First-principles data

- Mg2IrAl3 (R-3m): r2SCAN meta-GGA e-ph resistivity at 300 K (I ∥ ab) 22.78 μΩ·cm, phonon-limited resistivity along the c axis at 300 K 17.78 μΩ·cm, λ<sub>e</sub>-ph 0.443, electron mean free path at 300 K 9.304 nm
- Sc4IrZn3 (P4/mmm): rev-vdW-DF2 (remark: doubtful: it includes the strain energy of another functional's geometry) enthalpy of formation -0.6 eV atom⁻¹
- BaSrCu<sub>4</sub>O<sub>4</sub> (barium strontium copper oxide) (I-4m2): DFT (PBEsol) v<sub>L</sub> (polycrystal) 4.367 km/s, isotropic aggregate V<sub>S</sub> 2.046 km/s, elastic Debye temperature θ<sub>D</sub> 276.5 K
- In<sub>2</sub>Al<sub>3</sub>P<sub>2</sub>Sb<sub>3</sub> (R3m): r2SCAN meta-GGA min. optical phonon freq. at Γ (imag. as negative) 33.58 1/cm
- CuAl3N2S2 (P-4m2): HISS (remark: doubtful) direction-averaged hole mass m<sub>h</sub> (harmonic mean) 1.079 m0
- MgBe<sub>3</sub>Se<sub>4</sub> (magnesium beryllium selenide) (P-43m): r2SCAN meta-GGA direction-averaged hole mass m<sub>h</sub> (harmonic mean) 0.457 m0, VRH shear modulus G 37.81 GPa, aggregate Young's modulus Y (VRH) 96.35 GPa, maximum zone-centre vibrational frequency of the computational cell 540.5 1/cm, MgSe–BeSe mixing energy (F-43m endmembers as reference) 73.26 meV/atom, Poisson's ratio from the Hill-averaged bulk and shear moduli 0.274
- Cu<sub>2</sub>Si (copper silicide) (Fm-3m): DFT-LDA enthalpy of formation 0.0 eV atom⁻¹
- orthorhombic SrCuO<sub>2</sub>, -3% biaxial strain in (010), no Poisson relaxation: optPBE-vdW (remark: doubtful: a missing or small moment may come from starting with too little spin, or none) calculated energy band gap 0.0 eV [observed: unstrained SrCuO2 (Cmcm): band gap = 1.42 eV (single crystal, 300 K, polarized absorption)]
- ordered PdAl<sub>0.5</sub>Ga<sub>0.5</sub> (P4/mmm): r2SCAN+rVV10 (remark: doubtful) PdAl–PdGa mixing energy (Pm-3m endmembers as reference) 4.980 meV/atom
- RbKNaRhH<sub>6</sub> (P3m1): r2SCAN meta-GGA CBM effective mass 0.86 m0
- Hf-Nb-Al compound Hf<sub>2</sub>Nb<sub>2</sub>Al<sub>3</sub> (P6/mmm): DFT (PBEsol) bulk modulus K 140 GPa
- Ta<sub>3</sub>RuV<sub>2</sub>N<sub>6</sub> (tantalum ruthenium vanadium nitride) (P-6): DFT (PBEsol) volume 10 Å³/atom